orthorhombic Ge<sub>4</sub>SeTe<sub>3</sub> (Cmmm) / HSE06 / computed smallest direct gap: 0.340 eV
monoclinic Mg<sub>3</sub>Zn<sub>2</sub>STe<sub>4</sub> (Cm), at the lattice parameters of Cd<sub>3</sub>Zn<sub>2</sub>STe<sub>4</sub> / B1WC / computed smallest direct gap: 2.434 eV
monoclinic LaFCl<sub>2</sub> (C2/c), at the lattice parameters of TbFCl<sub>2</sub> / PBEsol / computed smallest direct gap: 4.580 eV
rhombohedral Cd<sub>2</sub>Al<sub>2</sub>O<sub>5</sub> (R3m) / LDA / computed smallest direct gap: 0.526 eV
trigonal TiSiC<sub>2</sub> (P3m1), at a pressure of 6 GPa / HSE06 / computed smallest direct gap: 1.683 eV
cubic AlSb (aluminum antimonide) (F-43m), (001) plane strained biaxially by -3.6% / DD-RSH-CAM / computed smallest direct gap: 2.177 eV [observed: unstrained AlSb (F-43m): smallest direct gap = 2.22 eV]
K2InTlI6 (R3) / r2SCAN / computed smallest direct gap: 1.948 eV
tetragonal Ba<sub>3</sub>Sc<sub>2</sub>Cu<sub>2</sub>O<sub>5</sub>S<sub>2</sub> (I4/mmm), -2.25% uniaxial deformation along [001], cell otherwise fixed / r2SCAN50 / computed smallest direct gap: 5.886 eV [observed: unstrained Ba3Sc2Cu2O5S2 (I4/mmm): band gap = 3.27 eV (powder, diffuse reflectance)]
LuZnPO (R-3m), -1.6% uniaxial strain along [1-100] / TASK / computed smallest direct gap: 2.055 eV
orthorhombic Ta<sub>2</sub>O<sub>5</sub> (tantala) (Cmmm), applied [001]–[100] shear of +3% / HSE06 / computed smallest direct gap: 4.262 eV [observed: unstrained Ta2O5 (Amm2): band gap = 4.0 eV (powder, diffuse reflectance)]
tetragonal MgHgTe<sub>2</sub> (I-42d), at a pressure of 1 GPa / HSE06 / computed smallest direct gap: 1.671 eV
rhombohedral K<sub>3</sub>Ag<sub>3</sub>Sb<sub>2</sub> (R-3m) / WC / computed smallest direct gap: 1.166 eV